DFT results

Within GGA-PBEsol, Mg5 S8 Zn3 [Pm] is found to have an atomic volume of 21.3 Å3/atom.
As measured, BaTiS3 (hexagonal room-temperature phase, P63cm) has a band gap of 0.3 eV (300 K, scanning tunnelling spectroscopy). BaTiS3 (barium titanium trisulfide) [P4mm] was studied in WC, where its calculated bandgap equals 0.00 eV.